formula	symmetry	method	result	experiment
spinel Co<sub>3</sub>S<sub>4</sub>	-	B3LYP	E<sub>f</sub> -0.6 eV/atom	formation enthalpy = -359.2 kJ/mol (298 K)
monoclinic SrLiBO<sub>3</sub>	P2<sub>1</sub>/c	r²SCANh	volume 12 Å^3/atom	volume = 11.64 Å³/atom (diffraction)